{"formula": "ordered CaNi2Sb0.5As1.5", "sg": "P-4m2", "xc": "r2SCAN meta-GGA", "distance between the nearest nickel and arsenic atoms [Å]": 2.33, "distance between the nearest nickel and antimony atoms [Å]": 2.48, "distance between the nearest calcium and nickel atoms [Å]": 3.10}
{"formula": "Cs2LuS4Tm", "sg": "P-3m1", "xc": "r2SCAN+rVV10 shifted to the HSE06 gap", "refractive index extrapolated to infinite wavelength": 2.19, "ion-clamped dielectric constant": 4.79, "index of refraction at 589 nm": 2.28, "double refraction at long wavelengths": 0.042, "refractive-index anisotropy at 589 nm": 0.051, "Abbe number (ν_d)": 17}
{"formula": "CuPdRh", "sg": "P4/nmm", "xc": "r2SCAN meta-GGA", "electric field gradient (EFG) V_zz at copper nuclei [×10²¹ V/m²]": -0.12, "asymmetry parameter η of the Cu EFG tensor": 0.00, "modulus of the copper nuclear quadrupole coupling e²Qq/h [MHz]": 0.630, "highest ν_NQR(Cu) [MHz]": 0.315}
{"formula": "NaCuCl4", "sg": "P21/c", "xc": "r2SCAN+rVV10", "volume per atom [Å^3/atom]": 22.8}
{"formula": "Re6S11Sr2", "sg": "R-3c", "xc": "r2SCAN meta-GGA", "distance between the nearest rhenium and sulfur atoms [Å]": 2.38, "distance between the nearest strontium and sulfur atoms [Å]": 3.02}
{"formula": "MgO10V4", "sg": "P-1", "xc": "r2SCAN+U", "net magnetization [T]": 0.13}
{"formula": "Li2BaTcCl8", "sg": "P-1", "xc": "r2SCAN+rVV10", "heat of formation [eV/atom]": -1.86}
{"formula": "MgGa8Al2", "sg": "P-1", "xc": "r2SCAN meta-GGA", "modulus of rigidity [GPa]": 12.9, "elastic modulus (E) [GPa]": 35.9, "Poisson ratio": 0.39, "mass per unit volume [g/cc]": 5.47, "bulk modulus (K) [GPa]": 55.7, "universal elastic anisotropy index": 0.90}
{"formula": "BaScZn10", "sg": "Pmmm", "xc": "r2SCAN meta-GGA", "small-sphere absorption in water over the 400–700 nm range [μm²/μm³]": 12, "small-sphere absorption in water over the 700–1350 nm range [μm²/μm³]": 4.5}
{"formula": "As2CuKMn", "sg": "I-4m2", "xc": "r2SCAN meta-GGA", "distance between the nearest copper and arsenic atoms [Å]": 2.44, "distance between the nearest manganese and arsenic atoms [Å]": 2.44, "distance between the nearest potassium and arsenic atoms [Å]": 3.49}
{"formula": "Ge2Te3", "sg": "R-3m", "xc": "r2SCAN+rVV10", "mean interband ε″ (800–2500 nm)": 26}
{"formula": "BiS2Se3Y6", "sg": "C2/m", "xc": "r2SCAN meta-GGA", "Y-4d N(E_F) per eV per Y atom": 0.72, "Bi-6s N(E_F) per eV per Bi atom": 0.005, "Bi-6p N(E_F) per eV per Bi atom": 0.11, "Se-4p N(E_F) per eV per Se atom": 0.074, "S-3p N(E_F) per eV per S atom": 0.057}
{"formula": "F12Hg3KRb4", "sg": "Im-3m", "xc": "r2SCAN meta-GGA", "bulk modulus K [GPa]": 45}
{"formula": "BaIn2Pd2", "sg": "P4/nmm", "xc": "r2SCAN meta-GGA", "imaginary part of the dielectric constant due to interband transitions at 0.5 eV": 68, "imaginary part of the dielectric constant due to interband transitions at 0.75 eV": 43, "imaginary part of the dielectric constant due to interband transitions at 1 eV": 36, "imaginary part of the dielectric constant due to interband transitions at 1.25 eV": 28, "imaginary part of the dielectric constant due to interband transitions at 1.5 eV": 22, "imaginary part of the dielectric constant due to interband transitions at 2 eV": 11}
{"formula": "Ag2CoCr2S6", "sg": "C2/m", "xc": "r2SCAN meta-GGA", "distance between the nearest cobalt and sulfur atoms [Å]": 2.25, "distance between the nearest chromium and sulfur atoms [Å]": 2.33, "distance between the nearest silver and sulfur atoms [Å]": 2.37}
{"formula": "STe", "sg": "P1", "xc": "r2SCAN+rVV10", "energy separation between the two highest valence bands [eV]": 0.47}
{"formula": "C16H16O5", "sg": "P21", "xc": "r2SCAN + SOC", "spin splitting of the valence band [meV]": 0.00, "energy separation of the spin-split conduction bands [meV]": 0.00}
{"formula": "MgP2Ra2", "sg": "Cmc21", "xc": "r2SCAN+rVV10", "E_hull [meV atom⁻¹]": 17, "cohesive energy per atom [eV/atom]": 3.51, "mass per unit volume [g/cc]": 5.51, "SOC-corrected formation energy [eV/atom]": -1.065}
{"formula": "Ba2GeTe2Se2", "sg": "P21/m", "xc": "r2SCAN+rVV10", "conduction-band density-of-states effective mass [m₀]": 1.6, "N_c at 300 K [per cm³]": 5.1e+19, "energy difference between the first and second conduction bands [eV]": 0.29, "hole effective mass m_p* [m₀]": 0.56, "m_h* (DOS) [m₀]": 0.68, "effective valence band density of states (300 K) [per cm³]": 1.4e+19}
{"formula": "InLaZn", "sg": "P63/mmc", "xc": "r2SCAN meta-GGA", "electron occupation of the 5s subshell per indium atom": 1.3, "In 5s-band center vs. E_F (occupied states) [eV]": -5.58, "electron occupation of the 5p subshell per indium atom": 2.7, "In 5p-band center vs. E_F (occupied states) [eV]": -1.60}
{"formula": "Cl4F2Rb2V", "sg": "C2/m", "xc": "r2SCAN+U+rVV10", "effective mass of electrons [m₀]": 31.00}
{"formula": "Ba6Ni5O15", "sg": "R32", "xc": "r2SCAN+U", "effective valence band density of states (300 K) [per cm³]": 1.6e+21, "splitting between the top valence band and the next same-spin band [eV]": 0.00, "absolute energy difference between the majority- and minority-spin VBMs [eV]": 0.02}
{"formula": "RhIn2Sn", "sg": "Cmcm", "xc": "r2SCAN meta-GGA", "imaginary part of the dielectric constant due to interband transitions at 0.5 eV": 45, "imaginary part of the dielectric constant due to interband transitions at 0.75 eV": 53, "imaginary part of the dielectric constant due to interband transitions at 1 eV": 55, "imaginary part of the dielectric constant due to interband transitions at 1.25 eV": 42, "imaginary part of the dielectric constant due to interband transitions at 1.5 eV": 36, "imaginary part of the dielectric constant due to interband transitions at 2 eV": 26}
{"formula": "C14H10ClN3O3S", "sg": "P-1", "xc": "r2SCAN+rVV10", "E_hull [meV atom⁻¹]": 353, "cohesive energy per atom [eV/atom]": 5.06, "mass per unit volume [g/cc]": 1.61}
{"formula": "Nb7Ta5", "sg": "Cmmm", "xc": "r2SCAN meta-GGA", "worst-axis ρ_0λ [×10⁻¹⁶ Ω m²]": 6.78}
{"formula": "N6PuSr3Th2", "sg": "C2/m", "xc": "r2SCAN meta-GGA", "conduction-band density-of-states effective mass [m₀]": 1.9, "N_c at 300 K [per cm³]": 6.7e+19, "CB1–CB2 separation within the CBM spin channel [eV]": 0.10, "energy offset to the CBM of the other spin channel [eV]": 0.16, "hole effective mass m_p* [m₀]": 0.87, "m_h* (DOS) [m₀]": 1.3}
{"formula": "AuCa3In3Si2", "sg": "P-62m", "xc": "r2SCAN meta-GGA", "heat of formation [eV/atom]": -0.59}
{"formula": "Bi2O6Zn", "sg": "P-31m", "xc": "HSE06 hybrid DFT", "calculated smallest valence-to-conduction band separation at the same k-point [eV]": 1.18, "calculated band-gap energy (incl. SOC) [eV]": 1.20, "calculated direct band gap with SOC [eV]": 1.22, "measured": "Bi2O6Zn (P42/mnm): band gap 1.7 eV (powder, optical band gap), optical gap 1.53 eV (diffuse reflectance)"}
{"formula": "Ag2InY", "sg": "P63/mmc", "xc": "r2SCAN meta-GGA", "density of electronic states at ε_F [per eV per atom]": 0.57}
{"formula": "calcite-type ytterbium orthoborate", "xc": "r2SCAN meta-GGA", "splitting between the top valence band and the next same-spin band [eV]": 0.00}
{"formula": "AgNSc3", "sg": "P4/mbm", "xc": "r2SCAN meta-GGA", "plasma frequency [eV]": 1.70, "root-mean-square Fermi velocity [×10⁵ m/s]": 1.58, "bulk resistivity × electron mean free path [×10⁻¹⁶ Ω m²]": 32.2, "plasma frequency along the direction where it is lowest [eV]": 1.61, "ħω_p (max) [eV]": 1.87, "resistivity × MFP along the best axis [×10⁻¹⁶ Ω m²]": 28.5}
{"formula": "C14H14N2O6Sn", "sg": "C2/c", "xc": "r2SCAN+rVV10", "heat of formation [eV/atom]": -0.38}